Simulation summary

Formula	Symmetry	Case	experimental value	Method	Remark	Result
Li4In7AlGe4Sb4	P3m1	-	-	r²SCAN+rVV10	-	theoretical band gap 0.21 eV
trigonal BaB2N2F2	P-3, no. 147	-	-	r²SCAN+rVV10	-	atomic volume 13.6 Å³ per atom
tetragonal KGaTe2	I4/mcm, no. 140	-	-	r²SCAN+rVV10	-	atomic volume 31.5 Å³ per atom
orthorhombic lanthanum ultraphosphate	-	-	-	DFT-HSE06	-	theoretical direct gap E_g^dir 7.54 eV; theoretical SOC-corrected band gap 7.54 eV
(102) tetragonal KBa3Ti2Nb2O12 surface	P-4m2, no. 115	-	-	DFT-r2SCAN	-	specific surface energy 1.04 J m-2
(110) L12 AgAu3 surface	Pm-3m, no. 221	-	-	DFT-r2SCAN	-	specific surface energy 1.04 J m-2
HoTe	P63/mmc	-	-	DFT-r2SCAN	4f moments left out	net magnetic moment μ 0.00 Bohr magnetons per atom
(311) spinel MnRh2O4 surface	-	-	-	r²SCAN+U	may be polar	specific surface energy 1.75 J m-2
orthorhombic FeCo6Ga5	Cmmm, no. 65	-	-	DFT-r2SCAN	-	bulk modulus B 181 GPa
As2SeS2	P21/c	-	-	r²SCAN's bands fitted to HSE06's (with spin-orbit coupling)	-	E_g used (HSE06+SOC) 1.80 eV
hexagonal ordered W0.5Mo0.5Se2	P-6m2, no. 187	-	W0.5Mo0.5Se2 (monolayer, P63/mmc): optical gap = 1.57 eV (monolayer, 300 K, photoluminescence)	DFT-HSE06	-	theoretical band gap 1.47 eV
CdAlAsTe	R3m	temperature: 300	-	Boltzmann equation in PET-MAD, on a structure that the potential relaxed and DFT didn't	-	off-diagonal share of the lattice thermal conductivity at 300 K in an MLIP-based BTE calculation 0.52 %; 4-phonon scattering normalised by total scattering for heat-transporting modes at 300 K (phonon Boltzmann equation, MLFF) 17.9 %; phonon MFP at 50% of cumulative κ_L at 300 K from the Boltzmann transport equation with an MLIP 54.1 nm; κ_L along a at 300 K (MLIP, BTE) 11.30 W m-1 K-1; bb component of the lattice thermal conductivity tensor at 300 K (BTE with MLIP force constants) 11.30 W m-1 K-1; κ_L along c at 300 K (MLIP-BTE) 8.68 W m-1 K-1
Hf3Mn	Cmcm	-	-	DFT-r2SCAN	-	signed spin polarisation of the current (majority +, minority −) 0.00 %; minimum plasma energy ħω_p over all directions 1.56 eV; highest Drude plasma frequency along any direction 2.99 eV; resistivity × mean free path (ρλ) 26.0 10⁻¹⁶ Ω m²; minimum ρλ over the transport axes 15.0 10⁻¹⁶ Ω m²; resistivity–mean free path product along the least favorable axis 41.2 10⁻¹⁶ Ω m²
ε-titanium(II) oxide	-	-	TiO (cubic, Fm-3m): formation enthalpy = -2.693 eV/atom (298 K)	DFT-r2SCAN	-	E_form -2.80 eV atom⁻¹
trigonal Hf2Zr3N4	P-3m1, no. 164	-	-	DFT-r2SCAN	-	CIELAB a* − b* -9.0
trigonal Na12Sr2Ca(CN2)9	P-3m1, no. 164	-	-	DFT-r2SCAN	-	high-frequency relative permittivity 2.86; lowest optical phonon frequency 84 1/cm; highest Γ-point phonon frequency including LO–TO splitting 2128 1/cm; Pekar factor 1/ε_∞ − 1/ε_0 0.225
trigonal AlGeO3	P-31m, no. 162	-	-	r²SCAN0	-	atomic volume 11.4 Å³ per atom
Te3Se3	R-3	-	-	r²SCAN+rVV10	-	modulus of rigidity 11 GPa; E-modulus 27 GPa
orthorhombic Ta2O3Br3	Amm2, no. 38	-	-	DFT-HSE06	-	theoretical direct gap E_g^dir 1.93 eV; mass per unit volume 4.64 g/cc; decomposition energy ΔE_d (compound minus competing phases) 24 meV/atom
TiTe5	Cmcm	-	-	r²SCAN+D4	-	E_form -0.41 eV atom⁻¹
TiAl2B6	P6/mmm	-	-	DFT-r2SCAN	-	E_form -0.36 eV atom⁻¹
hexagonal Nb3Re2N4	P6_3/mmc, no. 194	spin-orbit: if heavy	-	the bands' velocities (r²SCAN, with PBEsol's spin-orbit correction)	-	ħω_p (r²SCAN) 2.91 eV
c-diindium trioxide	-	-	bulk modulus = 194 GPa (powder, XRD equation of state)	DFT-r2SCAN	-	bulk modulus B 169 GPa
trigonal Zn4ZrMo6N12	P312, no. 149	-	-	r²SCANh	-	E_form -0.59 eV atom⁻¹
CuAu-ordered GaAlAs2	P-4m2	-	-	r²SCANh	-	net magnetic moment μ 0.00 Bohr magnetons per atom
trigonal Li3ScMo2Ir6	P-3m1, no. 164	-	-	r²SCAN+rVV10	-	modulus of rigidity 98 GPa; E-modulus 256 GPa
rhombohedral ordered Hg0.5Zn0.5S	R3m, no. 160	bands: hse06, direction: fastest, kelvin: 300, field: 100, length: 50	-	ensemble Monte Carlo (on r²SCAN's valleys corrected by HSE06)	-	peak electron drift velocity 1.99 10⁷ cm/s; field required for 90% of maximum electron velocity 34 kV/cm; electric field at peak electron drift velocity 44 kV/cm; drop in electron drift velocity from its peak to its value at twice the peak field 33 %; electron drift velocity v_d at E = 100 kV/cm 1.23 10⁷ cm/s; average electron energy at 100 kV/cm 1.146 eV
rhombohedral Hf4CuAl4C7	R-3m, no. 166	-	-	DFT-r2SCAN	-	net magnetic moment μ 0.00 Bohr magnetons per atom
(101) tetragonal Nb6Mo3PtIn2 surface	P4_2/mmc, no. 131	-	-	DFT-r2SCAN	-	specific surface energy 2.18 J m-2
(0001) rhombohedral PbSb2Te4 surface	R-3m, no. 166	-	-	r²SCAN+rVV10	-	ionization potential (IP) 5.28 eV
chalcopyrite BeSiAs2	-	-	-	r²SCAN, of the electrons alone, at long wavelengths	-	optical anisotropy Δn 0.016; index of refraction (n) 3.103
monoclinic BiHg2TaO3F3	Pc, no. 7	-	-	r²SCAN+rVV10, from the optical spectrum	-	Drude plasma frequency 3.33 eV